Simulation summary

DFT (r2SCAN) gives CeAu2In in Fm-3m a mean atomic volume of 23 A^3/atom. Experimentally, it has a volume of 22.28 Å³/atom (diffraction).

DFT (r2SCAN) predicts that Mg2PdAl3 in R-3m has a mean atomic volume of 17 A^3/atom.

hybrid DFT (HSE06) predicts that MnAl₇Ru₈O₃₂ in P1̄, #2 has a mean atomic volume of 10 A^3/atom.

DFT (r2SCAN) predicts that Rb₂AgTaS₄ in Fddd, #70 has a mean atomic volume of 30 A^3/atom. As measured, Rb2AgTaS4 (Fddd) has a volume of 29.64 Å³/atom (diffraction).

DFT (r2SCAN) predicts that V₃Si (trivanadium silicide) in P4₂/n, #86 (non-spin-polarized) has a mean atomic volume of 13 A^3/atom. Experimentally, V3Si (Pm-3n) has a volume of 13.03 Å³/atom (diffraction).

DFT (r2SCAN) predicts that BaIrGe₃ in I4mm, #107 has a mean atomic volume of 21 A^3/atom.

r2SCAN+rVV10 predicts that CeCu₄Al₈ in I4/mmm, #139 has a mean atomic volume of 15 A^3/atom.

r2SCANh gives Zn₂OSe in I4̄2d, #122 a mean atomic volume of 16 A^3/atom.

DFT (r2SCAN) predicts that Y3SiO in Pnma has a mean atomic volume of 21 A^3/atom.

DFT (r2SCAN) predicts that PdV2O6 in P-1 has a mean atomic volume of 11 A^3/atom.

DFT (r2SCAN) predicts that Sc4MgPt5 in P4/mmm has a mean atomic volume of 17 A^3/atom.

r2SCAN+U predicts that LuZnFeO4 in R3m has a mean atomic volume of 12 A^3/atom.

DFT (r2SCAN) predicts that trirutile magnesium tantalate (non-spin-polarized) has a mean atomic volume of 11 A^3/atom. Measurements on MgTa2O6 (P42/mnm) find a volume of 11.38 Å³/atom (diffraction).

DFT (r2SCAN) predicts that AuGa24B7N32 in P1 has a mean atomic volume of 10 A^3/atom.

r2SCAN+D4 predicts that ZrWMoO8 in P3m1 has a mean atomic volume of 16 A^3/atom.

r2SCAN+rVV10 predicts that Sc₂(SeO₃)₃ (scandium selenite) in P6₃/m, #176 has a mean atomic volume of 15 A^3/atom. Experimentally, Sc2(SeO3)3 (P63/m) has a volume of 15.68 Å³/atom (diffraction).

DFT-PBEsol predicts that ZrNi₂Si₃ in I4/mmm, #139 has a mean atomic volume of 14 A^3/atom.

r2SCAN+rVV10 predicts that RuB₄ (ruthenium tetraboride) in Pmmn, #59 has a mean atomic volume of 8 A^3/atom.

DFT (r2SCAN) gives TiTaSi in Fmmm, #69 a mean atomic volume of 16 A^3/atom.

r2SCAN+rVV10 predicts that La₃Pt₈Ga₃ in C2/m, #12 has a mean atomic volume of 19 A^3/atom.

DFT (r2SCAN) predicts that Zn₄BeS₅ in I4̄, #82 has a mean atomic volume of 18 A^3/atom.

r2SCAN+rVV10 gives ordered Sn₀.₈Ge₀.₂Te₀.₈Se₀.₂ in R3m, #160 a mean atomic volume of 30 A^3/atom.

r2SCAN+rVV10 gives PbGeS₂ in R3m, #160 a mean atomic volume of 23 A^3/atom.

DFT (r2SCAN) gives Ba3CaIr2O9 in P-3m1 a mean atomic volume of 14 A^3/atom.

DFT (LDA) gives InAl₂N₃ in Cmc2₁, #36 a mean atomic volume of 12 A^3/atom.

DFT (r2SCAN) predicts that Ba5O4 in I4/m has a mean atomic volume of 24 A^3/atom.

DFT (r2SCAN) gives Zr₃₆Be in P3̄m1, #164 (non-spin-polarized) a mean atomic volume of 23 A^3/atom.

r2SCAN+rVV10 gives PtCu₂ in I4₁/amd, #141 a mean atomic volume of 13 A^3/atom.

r2SCAN+rVV10 predicts that Ba3Hf2O7 in I4/mmm has a mean atomic volume of 16 A^3/atom.

r2SCAN+U predicts that TiV₂O₄ in P1̄, #2 has a mean atomic volume of 11 A^3/atom.

r2SCAN+rVV10 gives ordered LaI₀.₅Cl₂.₅ in Cm, #8 a mean atomic volume of 36 A^3/atom.

DFT (r2SCAN) predicts that ZnIn₂PbP₄ in I4̄2m, #121 has a mean atomic volume of 25 A^3/atom.